Calculated properties

crystal & symmetry & system & functional & remark & result & experiment \\
\hline
In$_{2}$GaAlTe$_{4}$ & I$\bar{4}$2m & (100) slab, 4.1 Å thick film & HISS & - & calculated band-gap energy 1.11 eV & - \\
CrFeIr$_{2}$ & Pmm2 & W$_{Cr}$, 1 out of 8 & r²SCAN & doubtful & mean density of states in a window of roughly ±0.4 eV centred on E$_{F}$ 0.715 states/eV per atom; near-E$_{F}$ spin polarization -16.41 %; total spin moment m$_{s}$ of the cell 9.319 μB; maximum site-projected spin moment 3.103 μB & - \\
Ti$_{5}$O$_{2}$ & C2/c & - & GGA-PBEsol & - & volume 12.6 Å³/atom & - \\
Sr2Pd4CuGa3 & P-4m2 & Zn substituting for Pd (site 1 of 3), 25% Zn & MS-B86bl & - & mean density of states in a window of roughly ±0.4 eV centred on E$_{F}$ 0.447 states/eV per atom & - \\
LuFe4Al8 & I4/mmm & neutral Fe vacancy, 26-atom cell & HSE & - & mean density of states in a window of roughly ±0.4 eV centred on E$_{F}$ 0.308 states/eV per atom; near-E$_{F}$ spin polarization -25.33 %; total spin moment m$_{s}$ of the cell 15.81 μB; maximum site-projected spin moment 2.668 μB & - \\
Co2NiAg & I4/mmm & (100) surface, 3.6 Å film & GGA-PBEsol & - & mean density of states in a window of roughly ±0.2 eV centred on E$_{F}$ 1.181 states/eV per atom; near-E$_{F}$ spin polarization -72.45 %; maximum site-projected spin moment 1.875 μB & - \\
TeAsCl & P6$_{3}$mc & ultrathin sheet, 1L & PET-OMat-S+D3(BJ) (machine-learned potential) & - & cleaving energy 0.37 J m⁻² & - \\
Ge$_{8}$SSe$_{5}$Te$_{2}$ & Pm & P$_{Te}$ (site 2 of 2), 1 out of 4 & BEEF-vdW & - & energy of substitution 1.03 eV & - \\
HgZnTe$_{2}$ & Pna2$_{1}$ & (100) slab, 11.5 Å thick film & HISS & - & electron affinity 3.83 eV & - \\
AlGa3PAs2Sb & P1 & - & SCAN & doubtful & CBM effective mass 0.15 m_0 & - \\
CoCu$_{2}$Al$_{8}$ & C2/m & (001) slab, 14.9 Å thick film & HSEsol & doubtful: it includes the strain energy of another functional's geometry & γ$_{surf}$ 1.26 J m⁻² & - \\
Y2Ga4ScAlN8 & Amm2 & - & GGA-PBEsol & - & formation energy -0.98 eV per atom & - \\
HgZn$_{2}$Te$_{3}$ & Pm & V$_{Zn}^{×}$ (site 4 of 4), 24-atom supercell, referenced to the pure elements & HSE & doubtful: it includes the strain energy of another functional's geometry & formation energy E$_{f}$ 3.00 eV & - \\
Sc$_{4}$RhPd$_{2}$Au & R$\bar{3}$m & (10$\bar{1}$0) slab, 6.7 Å thick film & r²SCAN & - & γ$_{surf}$ 1.47 J m⁻² & - \\
Ca$_{2}$MnBiO$_{6}$ & C2/m & - & PBEsol+DMFT & - & maximum PM-phase persistent d-shell moment 3.151 μB; largest instantaneous d-electron local moment 3.350 μB & - \\
Ga$_{4}$PAs$_{3}$ & Pm & - & evGW0@PBEsol & - & calculated maximum bandgap in the neighbourhood of the Fermi energy 1.532 eV; calculated HOMO-LUMO energy gap ΔE$_{HL}$ 1.532 eV & Ga4PAs3 (alloy, F-43m): band gap = 1.72 eV (film, photoluminescence) \\
Pt$_{2}$Ni$_{3}$B$_{2}$ & C2/m & V$_{B}^{×}$, 35 atoms/cell & vdW-DF2 & - & mean density of states in a window of roughly ±0.4 eV centred on E$_{F}$ 0.724 states/eV per atom & - \\
CoAl$_{5}$ & I4/mcm & Mn$_{Co}$, 1 out of 4 & r²SCAN & doubtful & energy of substitution 1.09 eV & - \\
CsRbAg$_{2}$HfSe$_{4}$ & P2 & V$_{Ag}^{×}$ (site 1 of 2), 36-atom supercell, referenced to the pure elements & r2SCAN+D3(BJ) & - & formation energy E$_{f}$ 1.31 eV & - \\
V$_{2}$Ru$_{3}$ & I4/mmm & Vac$_{Ru}^{×}$ (4-fold site), 25-atom supercell, V-rich conditions & HSE & doubtful: it includes the strain energy of another functional's geometry & formation energy E$_{f}$ 1.39 eV & - \\
NbPd6Zn & P4/mmm & neutral Zn vacancy, 32-atom cell & r²SCAN & - & mean density of states in a window of roughly ±0.4 eV centred on E$_{F}$ 0.615 states/eV per atom & - \\
NbW$_{3}$Mo & Fmm2 & (010) slab, 9.0 Å thick film & rev-vdW-DF2 & doubtful: it includes the strain energy of another functional's geometry & γ$_{surf}$ 3.36 J m⁻² & - \\
Zr$_{6}$RuTe$_{2}$ & P$\bar{6}$2m & - & PET-OMat-S (machine-learned potential) & - & elastic modulus C$_{44}$ 54.08 GPa; Poisson's ratio (Voigt–Reuss–Hill average) 0.338; longitudinal wave velocity of the polycrystalline aggregate 4.486 km/s; transverse wave speed c$_{T}$ in a polycrystalline solid 2.222 km/s; Debye temperature from elastic constants 265.7 K & - \\
SrPdIn & P31m & neutral Sr vacancy, 27-atom cell, from the pure elements & HSE & doubtful: it includes the strain energy of another functional's geometry & formation energy E$_{f}$ 2.26 eV & - \\
Ru2PtAl3 & P4/mmm & (101) surface, 8.6 Å film & r²SCAN & - & calculated band-gap energy 0.00 eV & - \\
In$_{3}$Te & R$\bar{3}$m & H$_{i}^{×}$, 28-atom supercell, referenced to the pure elements & HSE & doubtful: it includes the strain energy of another functional's geometry & formation energy E$_{f}$ 1.00 eV & - \\
tetragonal zircon bismuth vanadate & I4$_{1}$/amd & Ag$_{Bi}$, 1 out of 8 & HSE & - & calculated maximum bandgap in the neighbourhood of the Fermi energy 2.497 eV; calculated HOMO-LUMO energy gap ΔE$_{HL}$ 1.237 eV & - \\
In$_{8}$P$_{5}$As$_{3}$ & Cm & Fe$_{In}$ (site 5 of 6), 1 out of 16 & r²SCAN & - & energy of substitution 1.41 eV & - \\
InGa$_{2}$Al$_{2}$P$_{5}$ & Cm & - & LDA & - & calculated maximum bandgap in the neighbourhood of the Fermi energy 1.413 eV; calculated HOMO-LUMO energy gap ΔE$_{HL}$ 1.413 eV & - \\
La$_{8}$GeSe$_{7}$ & I4/mmm & Ge$_{Se}^{×}$ (site 1 of 3), 32-atom supercell, referenced to the pure elements & HSE & doubtful: it includes the strain energy of another functional's geometry & formation energy E$_{f}$ 1.87 eV & - \\
EuHgPb & P6$_{3}$mc & (10$\bar{1}$0) slab, 8.6 Å thick film & r²SCAN & - & net magnetization 2.41 μB/atom & - \\
Sr4RhAg2 & C2/m & (110) surface, 8.8 Å film & r²SCAN & - & γ$_{surf}$ 0.62 J m⁻² & - \\